{"compound": "Cu2MgSiSe4", "space_group": "Pmn21", "method": "an optimally tuned hybrid (PBE-based)", "optimally tuned αSR [%]": 26.8, "second central moment of the Wannier function used in the tuning procedure [Å²]": 3.78}
{"compound": "Th2Au", "space_group": "I4/mcm", "method": "r2SCAN+rVV10", "elongation ratio of the Wulff shape": 1, "Wulff shape flatness": 1.05, "average surface energy γ_avg of the Wulff particle [J/m^2]": 1.41, "formation energy of a 5-nanometer particle [eV per atom]": -0.146, "sphericity (Wulff construction)": 0.96, "relative area of the {001} form in the equilibrium morphology [%]": 5.1}
{"compound": "Pu2Hg3Bi3", "space_group": "No. 47", "method": "r²SCAN", "net spin moment [Bohr magnetons per atom]": 0.00}
{"compound": "La2ZnTiO6", "space_group": "No. 14", "method": "r²SCAN", "formation enthalpy [eV per atom]": -3.28}
{"compound": "MgHgSi2As4", "space_group": "I-4", "system": "interstitial C", "method": "the study of a defect (r2SCAN, against HSE06's band edges)", "energy of formation of the defect with the Fermi energy at the gap centre, in the growth limit that favours it [eV]": 3.96, "ΔEf of the interstitial (EF at mid-gap, μ of the pure element) [eV]": 3.61}
{"compound": "Ba2YGaTe5", "space_group": "Cmc21", "method": "HSE06", "computed direct band gap [eV]": 1.08, "computed band gap in the presence of spin-orbit coupling [eV]": 0.82, "measured": "band gap = 1.08 eV (powder, diffuse reflectance)"}
{"compound": "TaVW (1 0 3)", "space_group": "No. 107", "method": "r²SCAN", "specific surface energy [J/m^2]": 2.91}
{"compound": "Rb3NbTe2Se2", "space_group": "Pnma", "system": "(021) surface", "method": "r2SCAN+rVV10", "specific surface energy [J/m^2]": 0.29}